Calculated properties

Q: What does DFT-r2SCAN give for Mg2RuPtIn2 (P42/nnm)?
A: The E_form is -0.43 eV/atom.

Task: estimate the DFT-r2SCAN result for calcium nitride (CaN2) (I4/mmm).
Answer: E_form -0.65 eV/atom

Task: estimate the DFT-r2SCAN result for rubidium thallium aluminum oxide (RbTlAl2O4) (Pbca).
Answer: E_form -2.56 eV/atom

Task: estimate the DFT-PBEsol result for lanthanum indium sulfide (La4InS3) (Pm-3m).
Answer: E_form -1.69 eV/atom

Task: estimate the r²SCAN+rVV10 result for RbGa3S5 (P21/c).
Answer: E_form -1.03 eV/atom

Task: estimate the PBE0 result for lanthanum zirconium niobium oxide (LaZrNbO6) (P312).
Answer: E_form -3.35 eV/atom

Task: estimate the DFT-r2SCAN result for NaSrVSiO6 (F-43m).
Answer: E_form -2.70 eV/atom

Q: What does DFT-HSE06 give for ZnAlON (Pmc21)?
A: The E_form is -1.58 eV/atom.

Q: What does r²SCAN+rVV10 give for rubidium indium phosphide (RbInP) (C2/m)?
A: The E_form is -0.53 eV/atom.

Q: What does r²SCAN+U give for CuZnTa2O7 (Pca21)?
A: The E_form is -2.48 eV/atom.

Q: What does r²SCAN+rVV10 give for Si3B4O12 (P1)?
A: The E_form is -2.75 eV/atom.

Q: What does DFT-r2SCAN give for Cs4Pb3Sn (P-43n)?
A: The E_form is -0.41 eV/atom.

Task: estimate the DFT-r2SCAN result for Ti5Sn2H8 (Cmmm).
Answer: E_form -0.44 eV/atom

Q: What does DFT-r2SCAN give for magnesium platinum hydride (MgPtH2) (R-3m)?
A: The E_form is -0.41 eV/atom.

Task: estimate the HSE06+D3 result for AlTe (P63/mmc).
Answer: E_form -0.39 eV/atom

Q: What does DFT-r2SCAN give for niobium boride (NbB2) (R-3m)?
A: The E_form is -0.68 eV/atom.
As measured, NbB2 (P6/mmm) has a formation enthalpy of -180 kJ/mol, or -0.622 eV per atom (give or take 0.016, one of five measurements, from −0.60 to −0.85 eV, at 298 K).